Compound & Symmetry & Case & expt. & Method & Remark & Result \\
\hline
rutile germanium dioxide & - & +4.5% shear, axes [001] and [100] & unstrained GeO2 (rutile, P42/mnm): band gap = 4.68 eV (10 K, optical absorption) & DD-r2SCANH & - & calculated VBM–CBM gap 4.68 eV \\
ScAgSe2 & P3m1, trigonal & - & - & TPSS & - & atomic volume 24.0 Å³/atom \\
GaAlB2Sb4 & Cm, monoclinic & - & - & PBEsol & - & incompressibility 72 GPa \\
Hf2PtS3Se3 & P3m1, trigonal & - & - & rVV10 & - & ΔHf -1.07 eV/atom \\
AgCuAl4 & P3m1, trigonal & - & - & PBEsol & - & atomic volume 15.4 Å³/atom \\
HfTiGe2O8 & I-4, tetragonal & pressure: 4 GPa & - & r2SCAN & - & unit-cell parameter a 4.756 Å; cell length c 10.32 Å; density ρ 7.108 g/cc; mean nearest-neighbour distance 1.814 Å; shortest center-to-vertex distance in the Hf coordination polyhedron 2.087 Å; distance from hafnium to the furthest atom in its first coordination sphere 2.247 Å \\
TiWNiAl & F-43m & - & - & r2SCAN & without LO-TO splitting & ω_max(Γ) 318 cm^-1 \\
TiWN2 & Pmmn, orthorhombic & - & - & r2SCAN & - & density ρ 11.09 g/cc; mean nearest-neighbour distance 2.129 Å; unit-cell parameter a 2.868 Å; b 5.456 Å; cell length c 4.971 Å; average distance from the W site to its 6 nearest neighbors 2.132 Å \\